Simulation summary

Nb3AlC2 (#194), uniaxial [0001] strain of -0.5% by MACE-MPA-0 (machine-learned potential) -> cell volume per atom 13.6 Å^3/atom
Mo2S3Te (#156), uniaxial [0001] strain of -1.5% by PBE+D3(BJ) -> cell volume per atom 18.5 Å^3/atom
BaSrIn2O5 (#9) by r2SCAN meta-GGA -> cell volume per atom 16.3 Å^3/atom
Ni4MgSi (P-6m2), at 10 GPa by DFT (PBEsol) -> cell volume per atom 10.7 Å^3/atom
Ag2AuBi (#216) by r2SCAN meta-GGA -> cell volume per atom 20.7 Å^3/atom
Al2PAs (#115) by DFT-LDA -> cell volume per atom 21.3 Å^3/atom
AgWO3 (#221) by SevenNet-l3i5 (machine-learned potential) -> cell volume per atom 12.9 Å^3/atom
Pt2Ni2SiGe3 (Pm) by MACE-MPA-0 (machine-learned potential) -> cell volume per atom 15.0 Å^3/atom
Ge2GaSbTe5 (#8) by r2SCAN meta-GGA -> cell volume per atom 31.5 Å^3/atom
Si6GeSn5 (#156) by GFN1-xTB (tight binding) -> cell volume per atom 26.5 Å^3/atom
AlBCTe (#156) by rVV10 -> cell volume per atom 15.8 Å^3/atom
Hg3S2Te (#156) by DFT (PBE) -> cell volume per atom 30.0 Å^3/atom
Ni2In-type FeNiGe, +0.8% isotropic strain within the (11-20) plane by MACE-MPA-0 (machine-learned potential) -> cell volume per atom 12.4 Å^3/atom
SnSiO4 (Pc), +1% biaxial strain in the (001) plane by rigid-ion Morse (force field) (remark: doubtful: it relaxed to a cell whose proportions differ from the given one's by over 8%) -> cell volume per atom 16.8 Å^3/atom
FeNi3CuAl3 (#99) by PET-OMat-S (machine-learned potential) -> cell volume per atom 11.7 Å^3/atom
SnSi2 (P6/mmm) by PW91 -> cell volume per atom 20.6 Å^3/atom
GeSb2S4 (#119) by PET-OMAD-S (machine-learned potential) -> cell volume per atom 22.4 Å^3/atom
Ge3Si (#160), -2.4% isotropic strain within the (11-20) plane by DFT (PBEsol) -> cell volume per atom 21.4 Å^3/atom
zinc blende aluminum antimonide by PBEsol+D3(BJ) -> cell volume per atom 28.8 Å^3/atom [experimental value: volume = 28.86 Å³/atom (diffraction)]
MgZnO2 (#156), +3% isotropic strain within the (0001) plane by PET-OMat-S (machine-learned potential) -> cell volume per atom 12.6 Å^3/atom
B2AsSb (#160) by PET-OMAD-S (machine-learned potential) -> cell volume per atom 15.7 Å^3/atom
ReNCl4 (I4), +0.8% uniaxial strain along [001] by rev-vdW-DF2 -> cell volume per atom 22.5 Å^3/atom
Ga3Al3N5As (#8), +2% isotropic strain within the (001) plane by DFT (PBE) -> cell volume per atom 13.2 Å^3/atom
ScAlN2 (P4/mmm) by DFT-LDA -> cell volume per atom 9.7 Å^3/atom